formula & symmetry & case & functional & remark & result & experimental value \\
\hline
WVHf$_{2}$ & Fm$\bar{3}$m, no. 225 & - & PET-OMat-S (machine-learned potential) & - & incompressibility 133 GPa & - \\
MgLa2TiO6 & C2/m & - & MS1 & - & atomic volume 12.3 Å³/atom & MgLa2TiO6 (P21/c): volume 12.10 Å³/atom (diffraction) \\
Si & C2/m, no. 12 & - & DFT-LDA & - & atomic volume 20.3 Å³/atom & Si (Fd-3m): volume 20.02 Å³/atom (diffraction) \\
AlIn$_{2}$Sc$_{2}$N$_{5}$ & R$\bar{3}$m, no. 166 & - & PBE0 & - & theoretical smallest direct gap 3.684 eV & - \\
B2 GaCo & - & - & AM05 & - & atomic volume 11.4 Å³/atom & volume 11.98 Å³/atom (diffraction) \\
Pb$_{3}$PtBa & I4mm, no. 107 & - & MACE-MPA-0 (machine-learned potential) & - & enthalpy of formation -0.44 eV/atom & - \\
RbTcF6 & Fm-3m & +1% biaxial strain in the (110) plane & HSE06 hybrid DFT & doubtful & theoretical smallest direct gap 2.138 eV & - \\
HfCu2Zn & P4/mmm & on the lattice of HfIr2Zn & HSE06 hybrid DFT & - & theoretical band gap E$_{g}$ 0.00 eV & - \\
Ti$_{2}$CAs & R3m, no. 160 & - & r2SCAN meta-GGA & - & unit-cell edge length a 3.162 Å; c lattice constant 18.39 Å; mass per unit volume 5.715 g cm⁻³; mean nearest-neighbor separation 2.270 Å & - \\
TaZrCo$_{4}$Si$_{4}$ & Cmmm, no. 65 & biaxially strained by -0.8% in the (001) plane & PET-MAD-S 1.6 (machine-learned potential) & - & wavenumber of the lowest-lying optical phonon at the Brillouin zone centre (negative if imaginary) 76.10 cm-1 & - \\
LuSc$_{3}$O$_{6}$ & P3m1, no. 156 & - & DD-RSH-CAM & - & theoretical band gap E$_{g}$ 6.69 eV & - \\
IrLaSb$_{2}$ & P4/nmm, no. 129 & - & BEEF-vdW & - & atomic volume 25.4 Å³/atom & - \\